Calculated properties

Calculations on the (0 0 1) face of CrTaO4 (chromium(III) tantalate) in Pbcn, orthorhombic with r2SCAN yield a r2SCAN E_ads(CH4, molecular) of -0.18 eV.
With r2SCAN+rVV10, we obtain for the (1 0 0) face of NiRhBi4 in P2_1/c, monoclinic (non-spin-polarized) a surface formation energy of 0.8 J m-2.
With r2SCAN+rVV10, averaged at 300 K, we obtain for LiMg2(OH)2F3 in P3m1, trigonal an average hole effective mass of 4.32 m_0.
Calculations on LaYO2(CN2) in Pbam, orthorhombic with r2SCAN+rVV10 yield a mass density of 5.24 g cm⁻³, a decomposition energy (negative if stable) of 33 meV atom⁻¹ and an atomization energy per atom of 6.87 eV/atom.
Calculations on the (11-20) surface of Li6Ga5N7 in R3m with r2SCAN yield an ionisation energy of 4.1 eV.
Calculations on Sr3LaAl8 in Pmma, orthorhombic with r2SCAN yield a compression modulus of 51 GPa.
Calculations on the (10-11) face of MgPt3B2 in P6_222, hexagonal with r2SCAN yield a surface formation energy of 1.4 J m-2.
Calculations on CaYAlGeO6 in Pc with HSE06 yield a calculated band-gap energy of 6.3 eV.
Calculations on NaLiSc2Hf4S12 in Cm with HSE06 yield a calculated band-gap energy of 1.8 eV.
Calculations on marcasite-type ruthenium diarsenide in Pnnm, orthorhombic with r2SCAN yield an E_f of -0.5 eV/atom.
With RPBE, we obtain for the (0 1 0) face of ThOs2Si in Cmcm, orthorhombic (remark: on the Th side of (010), next to Th) a dissociative adsorption barrier of gas-phase N2 (RPBE) of 0.05 eV.
With r2SCAN+rVV10, we obtain for K2CuNbSe4 in Fddd, orthorhombic a total magnetic moment per atom of 0.0 Bohr magnetons per atom.
With r2SCAN, we obtain for the (10-12) face of ScRhTe in P6_3mc, hexagonal a surface formation energy of 0.8 J m-2.
With r2SCAN+rVV10, we obtain for Ga6Te5Se in P-1, triclinic a mean atomic volume of 29 Å³ per atom.
Calculations on the (0001) face of ZnSnS2Cl2 in P-3m1, trigonal with r2SCAN+rVV10 yield a semilocal IP of 6.98 eV and an electron affinity (semilocal DFT) of 5.05 eV.
With r2SCAN, we obtain for Ho2Ac(OH)9 in P6_3/m, hexagonal a mean atomic volume of 9 Å³ per atom.
Calculations on Ba2Sr2Ti2Nb4O13 in Fmm2, orthorhombic with r2SCAN yield a mean atomic volume of 14 Å³ per atom.
With r2SCAN+rVV10, we obtain for MoAs23Te24Se23Br in P1, triclinic an E_f of 0.0 eV/atom.
Calculations on ScHfN in Cmmm, orthorhombic with r2SCAN yield a modulus of rigidity of 98 GPa and a Young's modulus E of 244 GPa.
With r2SCAN, we obtain for TiWFe4Al2 in P4/mmm, tetragonal an E_f of -0.2 eV/atom.
Calculations on U2CuAu3 in Fmmm, orthorhombic with r2SCAN yield a mean atomic volume of 20 Å³ per atom.
Calculations on Na3Ca12Bi4Se3Br9 in Pm-3n with HSEsol yield an E_f of -1.7 eV/atom.
Calculations on Na2Ir(OH)6 in P-1, triclinic with r2SCAN+rVV10 yield a compression modulus of 39 GPa.
As measured, SnS2 (P-3m1) has a band gap of 2.14 eV (300 K, optical absorption). With vdW-DF-cx, we obtain for 2H-stannic sulfide a calculated band-gap energy of 1.2 eV.
Calculations on CoBe3Zn2 in R-3m, rhombohedral with r2SCAN yield an E_f of -0.1 eV/atom.
With r2SCAN, we obtain for Mg4Zr5 in P6_3mc, hexagonal a mass density of 4.47 g cm⁻³, a decomposition energy (negative if stable) of 55 meV atom⁻¹, an atomization energy per atom of 3.89 eV/atom and a density of states at the Fermi level of 0.89 per eV per atom.
Calculations on CaSn2Sb2 in R-3m, rhombohedral with r2SCAN yield a mean atomic volume of 31 Å³ per atom.
Calculations on Ba2PbTiO6 in Fm-3m with r2SCAN+rVV10 yield an E_f of -2.7 eV/atom.
Calculations on the (1 0 0) face of LiWIn26P26 in F-43m, cubic with r2SCAN (remark: may be polar) yield a surface formation energy of 0.9 J m-2.
With r2SCAN, we obtain for MgHf2ON2 in P4/nmm, tetragonal a total magnetic moment per atom of 0.0 Bohr magnetons per atom.
Calculations on TiF4 in I41/a with r2SCAN+U+rVV10 yield a modulus of rigidity of 20 GPa and a Young's modulus E of 48 GPa.
With r2SCAN, we obtain for MoPt2 in Immm, orthorhombic an E_f of -0.4 eV/atom.